* TaMoN (space group R3m, No. 160): PET-OMAD-S (machine-learned potential) shear modulus (Hill average) 101.1 GPa, Young's modulus (Hill average) 272.0 GPa, elastic constant C11 413.5 GPa, elastic constant C12 205.5 GPa, elastic constant C13 233.1 GPa, elastic constant C33 465.4 GPa
* Co3Pt2Cu3 (space group P4mm): PET-OMat-S (machine-learned potential) shear modulus (Hill average) 73.46 GPa, Young's modulus (Hill average) 192.9 GPa, elastic constant C11 233.7 GPa, elastic constant C12 138.7 GPa, elastic constant C13 142.3 GPa, elastic constant C33 231.9 GPa
* LiGaSTe (space group R3m): PET-MAD-S 1.6+D3(BJ) (machine-learned potential) shear modulus (Hill average) 16.23 GPa, Young's modulus (Hill average) 42.41 GPa, elastic constant C11 70.80 GPa, elastic constant C12 28.40 GPa, elastic constant C13 17.15 GPa, elastic constant C33 63.53 GPa
* zinc-blende aluminum phosphide (space group F-43m, No. 216): optB88-vdW shear modulus (Hill average) 50.46 GPa, Young's modulus (Hill average) 125.7 GPa, elastic constant C11 128.5 GPa, elastic constant C12 59.29 GPa, elastic constant C44 64.97 GPa
* L10 NiCu: MACE-MPA-0 (machine-learned potential) shear modulus (Hill average) 63.65 GPa, Young's modulus (Hill average) 167.6 GPa, elastic constant C11 266.2 GPa, elastic constant C12 57.69 GPa, elastic constant C13 130.6 GPa, elastic constant C33 199.5 GPa; vs lab value: Cu0.5Ni0.5 (alloy, Fm-3m): Young's modulus = 200 GPa (film, homogeneous annealed foil, (111) texture, in-plane, microtensile test)
* zirconium germanate (space group I-4m2, No. 119): MACE-MPA-0 (machine-learned potential) shear modulus (Hill average) 53.04 GPa, Young's modulus (Hill average) 143.6 GPa, elastic constant C11 256.5 GPa, elastic constant C12 108.1 GPa, elastic constant C13 129.5 GPa, elastic constant C33 229.0 GPa
* vanadium(V) oxide (space group P-1, No. 2): PBE+D3(BJ) shear modulus (Hill average) 26.35 GPa, Young's modulus (Hill average) 68.79 GPa, energy relative to the Pmmn structure 21.51 meV/atom
* Na<sub>5</sub>Sr<sub>2</sub>As<sub>3</sub> (space group I4/mmm, No. 139): MACE-MPA-0 (machine-learned potential) shear modulus (Hill average) 14.38 GPa, Young's modulus (Hill average) 36.39 GPa, elastic constant C11 45.29 GPa, elastic constant C12 19.02 GPa, elastic constant C13 16.60 GPa, elastic constant C33 38.97 GPa
* c-silicon, at 1.5 GPa: GFN1-xTB (tight binding) shear modulus (Hill average) 47.53 GPa, Young's modulus (Hill average) 122.0 GPa, elastic constant C11 139.3 GPa, elastic constant C12 71.51 GPa, elastic constant C44 59.60 GPa; vs lab value: Si (Fd-3m) at ambient pressure: Young's modulus = 162 GPa, C11 = 165.78 GPa (single crystal, 298 K); Si (cubic, Fd-3m) at ambient pressure: C12 = 64 GPa (single crystal, 298 K, adiabatic); Si (diamond, Fd-3m): C44 = 79 GPa (single crystal, 298 K, p-type, 160 ohm cm, Debye-Sears effect); Si (diamond, Fd-3m) at ambient pressure: shear modulus = 67 GPa (298 K, in the (111) plane)
* cubic BaZrO3 (space group Pm-3m): MACE-MPA-0 (machine-learned potential) shear modulus (Hill average) 85.48 GPa, Young's modulus (Hill average) 215.4 GPa, elastic constant C11 285.2 GPa, elastic constant C12 81.89 GPa, elastic constant C44 76.12 GPa, Poisson's ratio (Hill average) 0.260; vs lab value: shear modulus = 97.2 GPa (polycrystal, 96% dense, 298 K), Young's modulus = 243 GPa, Poisson's ratio = 0.31
* NaAuC<sub>2</sub>N<sub>2</sub> (space group R-3, No. 148): MACE-MPA-0 (machine-learned potential) shear modulus (Hill average) 8.81 GPa, Young's modulus (Hill average) 23.77 GPa, elastic constant C11 31.74 GPa, elastic constant C12 13.52 GPa, elastic constant C13 25.08 GPa, elastic constant C33 76.18 GPa
* Mn3Co3GaSi (space group P4mm): SevenNet-l3i5 (machine-learned potential) (remark: doubtful: it relaxed to a cell whose proportions differ from the given one's by over 8%) shear modulus (Hill average) 69.99 GPa, Young's modulus (Hill average) 189.3 GPa, elastic constant C11 282.5 GPa, elastic constant C12 146.5 GPa, elastic constant C13 205.6 GPa, elastic constant C33 249.4 GPa